Computed values

| crystal | space group | case | theory | remark | result | observed |
|---|---|---|---|---|---|---|
| BaSi2 | P4_332 | - | PET-OMat-S (machine-learned potential) | - | volume 25.9 Å³/atom | BaSi2 (P-3m1): volume = 25.20 Å³/atom (diffraction) |
| ZrPt2S3Te3 | P3m1 | - | DFT-HSE06 | - | density of states within about 0.2 eV of the Fermi level 0.159 states/eV per atom | - |
| HfCo5 | F-43m | - | PET-OMat-S (machine-learned potential) | - | formation energy -0.15 eV/atom | - |
| TiTa2Hf3N6 | P3m1 | - | SOGGA | - | formation energy -1.69 eV/atom | - |
| CuCaO2 | Cmmm | uniaxially strained by +1% along [001] | DFT-HSE06 | - | volume 11.9 Å³/atom | - |
| YLa5Sb6 | C2/m | - | PET-MAD-S 1.6 (machine-learned potential) | - | formation energy -1.49 eV/atom | - |
| CdAg2SiS2Se2 | C2 | under biaxial strain of +1.6% in the (001) plane | DFT-r2SCAN | - | volume 24.1 Å³/atom | - |
| AlB2-type TiB2 | P6/mmm | - | BLYP | - | volume 8.8 Å³/atom | volume = 8.55 Å³/atom (diffraction) |
| Hg5PbS2Te4 | P3m1 | - | DFT-PBEsol | - | volume 32.9 Å³/atom | - |
| AlSc3N4 | P2/m | under biaxial strain of +1.5% in the (100) plane | DFT-r2SCAN | - | volume 11.0 Å³/atom | - |
| Kr | P63/mmc | - | r2SCAN+D3(BJ) | - | hole mass (harmonic mean over directions) 2.256 m_e | - |
| W2Mo3Ni | Pmmm | - | DFT-PBEsol | - | lowest optical phonon at the zone centre (negative if imaginary) -90.58 cm⁻¹ | - |
| TiZrCa2N4 | P4mm | - | DFT-HSE06 | - | calculated band gap 2.18 eV | - |
| C2H6Zn | P2_1/c | external pressure of 8 GPa | rVV10 | - | hole mass (harmonic mean over directions) 1.389 m_e | - |
| Sn2NbS5Se | P3m1 | - | rev-vdW-DF2 | - | volume 22.1 Å³/atom | - |
| S | C2221 | - | rev-vdW-DF2 | - | hole mass (harmonic mean over directions) 1.022 m_e; shear modulus (Hill average) 7.56 GPa; Young's modulus (Hill average) 19.06 GPa; Poisson's ratio (Hill average) 0.260 | S (Fddd): Young's modulus = 19.5 GPa; S (amorphous, glassy): shear modulus = 2.1 GPa (273 K), Poisson's ratio = 0.379 (273 K) |
| Co2Pb5 | R-3m | - | WC | - | calculated band gap 0.00 eV | - |
| NiPd | Cmcm | ferromagnetic order | LAK | doubtful: it includes the strain energy of another functional's geometry | formation energy 0.10 eV/atom | - |
| NbZrS4 | P2/m | - | r2SCAN+D3(BJ) | - | density of states within about 0.2 eV of the Fermi level 0.409 states/eV per atom | - |
| Mo2Se3Te | P-1 | ordering with P-1 symmetry, 46% of pairs unlike | DFT-r2SCAN | doubtful: it includes the strain energy of another functional's geometry | formation energy -0.52 eV/atom | - |
| HgCa3O | Pm-3m | - | DFT (LDA) | - | lowest optical phonon at the zone centre (negative if imaginary) 82.36 cm⁻¹ | - |
| NiFeHfSi2 | Cccm | - | SevenNet-l3i5 (machine-learned potential) | - | shear modulus (Hill average) 59.78 GPa; Young's modulus (Hill average) 162.4 GPa; Poisson's ratio (Hill average) 0.359; longitudinal speed of sound in a polycrystal 5.652 km/s; transverse speed of sound in a polycrystal 2.652 km/s; elastic Debye temperature 372.0 K | - |
| Ta2CaO6 | P4/mmm | with the lattice vectors of SrTa2O6 | DFT-HSE06 | - | calculated smallest direct gap 4.192 eV; shear modulus (Hill average) 102.6 GPa; Young's modulus (Hill average) 264.0 GPa; elastic constant C11 439.2 GPa; elastic constant C12 58.99 GPa; elastic constant C13 106.8 GPa | - |
| B5PAs3Sb | R3m | under biaxial strain of -0.5% in the (0001) plane | TASK | - | mean electron effective mass 0.29 m_e | - |
| Ti2Si2O7 | C2/m | uniaxially strained by +1.5% along [010] | DFT-PBEsol | - | lattice constant a 6.311 Å; lattice constant b 8.196 Å; lattice constant c 4.771 Å; density 3.629 g/cm³; mean distance to the nearest neighbour 1.702 Å; shortest distance from Ti to its first shell of neighbours 2.022 Å | - |
| Cs3AgGe4 | Pmmn | - | DFT-r2SCAN | - | density 4.468 g/cm³; mean distance to the nearest neighbour 2.962 Å; lattice constant a 7.222 Å; lattice constant b 13.08 Å; lattice constant c 6.271 Å; mean distance from the Ag site to its 4 nearest neighbours 2.671 Å | - |
| InSbO2 | R-3m | - | r2SCAN+D3(BJ) | - | density of states within about 0.2 eV of the Fermi level 0.141 states/eV per atom | - |
| Ni6FeZr | P4/mmm | - | r2SCAN+rVV10 | - | density of states within about 0.2 eV of the Fermi level 0.538 states/eV per atom; spin polarisation near the Fermi level -59.23 %; largest spin moment on one atom 3.349 μB | - |
| Rh7Al | Fm-3m | -0.75% biaxial strain in the (001) plane | BEEF-vdW | - | density of states within about 0.2 eV of the Fermi level 1.075 states/eV per atom; energy relative to the unstrained cell 1.938 meV/atom; mean in-plane stress, positive in tension -2.704 GPa | - |
| Al2CuCo3 | P3m1 | external pressure of 4.5 GPa | DFT-r2SCAN | - | density of states within about 0.2 eV of the Fermi level 0.587 states/eV per atom; spin polarisation near the Fermi level -42.70 %; largest spin moment on one atom 1.690 μB | - |
| In3Pd4Co | P2/m | under biaxial strain of -0.8% in the (001) plane | DFT-r2SCAN | - | net magnetic moment 0.00 μB/atom | - |
| Mo2Ba2PO5 | P4/mmm | - | DFT-HSE06 | - | elastic constant C33 352.2 GPa; elastic constant C44 73.26 GPa; Poisson's ratio (Hill average) 0.273; longitudinal speed of sound in a polycrystal 6.692 km/s; transverse speed of sound in a polycrystal 3.738 km/s; elastic Debye temperature 509.4 K | - |